First-principles data

AgCdVO4 [Pnma, orthorhombic] by PBE+U → V/N 14.1 Å³/atom; vs expt.: volume = 13.29 Å³/atom (diffraction)
Mo2PS2 [R-3m] by r2SCAN+rVV10 → density of states N(E) averaged over approximately EF ± 0.2 eV 0.533 states/eV per atom
YAlGe [Cmcm, orthorhombic] by GGA-PBEsol → density of states N(E) averaged over approximately EF ± 0.2 eV 0.263 states/eV per atom
TaNbN [Cm, monoclinic], biaxially strained by +0.8% in the (001) plane by GGA-PBEsol → largest Ta–ligand distance in the first coordination shell 2.153 Å, εzz (z normal to the (001) plane) -0.734 %